Computed values

When SnHgCO (#160) (+3.6% shear strain between [1-100] and [0001]) is calculated with r2SCAN (remark: without LO-TO splitting), the ω_max(Γ) is 605 cm⁻¹.

When SnHfSr₂Se₆ (#12) (at 1.5 GPa) is calculated with PBE, the lattice parameter a is 12.75 Å, the lattice parameter b is 7.266 Å, the lattice parameter c is 7.401 Å, the mass density is 5.688 g/cm³, the mean NN distance is 2.737 Å and the mean distance between the selenium site and the 2 closest atoms is 2.682 Å.

When TiAl₂PbO₆ (#121) is calculated with RPBE, the formation enthalpy is -2.17 eV atom⁻¹.

We ran PBEsol on RuSi₂ (#225) and found that its volume is 14.9 Å³/atom.

When InPN₂ (#156) is calculated with LDA, the average DOS within approximately ±0.2 eV of the Fermi level is 0.140 states/eV per atom.

When Cs2MgH2F2 (I4/mmm) (+3% uniaxial strain along [001], other dimensions held) is calculated with PBEsol, the E_strained − E_unstrained is 0.972 meV per atom and the stress along the uniaxial loading direction (positive for tension) is 0.763 GPa.

We ran rev-vdW-DF2 on an isolated sheet of PdPtS₄ and found that its E_vac − E_VBM is 6.21 eV.

We ran LDA on simple cubic Sb (at 6 GPa) and found that its volume is 26.1 Å³/atom. In experiments on Sb (Pm-3m) at ambient pressure, the volume is 31.55 Å³/atom (diffraction).

We ran PBE on rock-salt TiN (Fm-3m) (-2% biaxial strain in the (110) plane) and found that its average DOS within approximately ±0.2 eV of the Fermi level is 0.410 states/eV per atom, its average vF is 7.161 10⁵ m/s, its E_strained − E_unstrained is 14.12 meV per atom and its average of the two in-plane principal stresses (tension taken as positive) is -12.30 GPa.

We ran PBE on ordered PbTi₀.₅Hf₀.₅O₃ (#123) (remark: doubtful: it includes the strain energy of another functional's geometry) and found that its formation enthalpy is -2.33 eV atom⁻¹.

We ran PBE on Sn₂Ni₃Mn₃ (#6) and found that its total magnetic moment per atom is 0.56 μB per atom. When Ni1.5Mn1.5Sn (alloy, Fm-3m) is measured, the saturation moment per atom is 1 μB (3 K, SQUID M(H) extrapolated from 7 T to zero field).

We ran PBEsol on Nb₂C (#164) (-0.5% biaxial strain in the (0001) plane) and found that its out-of-plane strain ε⊥ for the (0001) orientation is 0.308 %.

We ran PBEsol on a sheet of Hf2ZrTaSe8 (-0.5% uniaxial strain in its plane, at right angles to a shortest lattice vector) and found that its transverse in-plane strain ε_trans is 0.098 %.

When SnZnY (#74) is calculated with PET-OMat-S (machine-learned potential) (remark: without LO-TO splitting), the ω_max(Γ) is 204 cm⁻¹.

We ran SevenNet-0 (machine-learned potential) on Ti₂N₂O (#36) and found that its GH is 24.05 GPa, its Young's modulus (Voigt–Reuss–Hill average) is 60.87 GPa, its Voigt-Reuss-Hill Poisson ratio ν_VRH is 0.266, its longitudinal wave velocity of the polycrystalline aggregate is 5.174 km s⁻¹, its transverse elastic wave velocity in the polycrystal is 2.923 km s⁻¹ and its Debye characteristic temperature from elastic data is 380.3 K.

When VLaO₃ (#167) is calculated with MACE-MPA-0 (machine-learned potential), the volume is 12.5 Å³/atom. In experiments on VLaO3 (Pnma), the volume is 12.08 Å³/atom (diffraction).

We ran r2SCAN on AlGaInSb₃ (#1) (Cm order with 71% unlike pairs) and found that its volume is 31.1 Å³/atom.

We ran PBE+U on Rb3KMn2O6 (P63/mcm) and found that its total magnetic moment per atom is 0.50 μB per atom.

We ran SevenNet-l3i5+D3(BJ) (machine-learned potential) on ordered Ga₀.₅Al₀.₅P (#156) (at 2 GPa) (remark: without LO-TO splitting) and found that its ω_max(Γ) is 433 cm⁻¹.

We ran Stillinger-Weber (force field) on a sheet of MoWTe4 (-0.75% biaxial strain in its plane) and found that its lowest ω_opt(Γ) (< 0 if imaginary) is 87.99 cm⁻¹.

We ran SevenNet-0 (machine-learned potential) on AlInMgO₄ (#160) (+2% uniaxial strain along [1-100]) and found that its volume is 11.6 Å³/atom.

We ran PBEsol on MgGeSi2P4 (I-4) and found that its volume is 20.0 Å³/atom.

We ran GFN1-xTB (tight binding) on Ni₄CoSi₁₀ (#139) (+1% biaxial strain in the (001) plane) and found that its E_strained − E_unstrained is 0.479 meV per atom and its average of the two in-plane principal stresses (tension taken as positive) is 0.503 GPa.

When an isolated sheet of AlOCl (on the lattice of FeOCl) is calculated with PBEsol, the E_vac − E_VBM is 7.98 eV.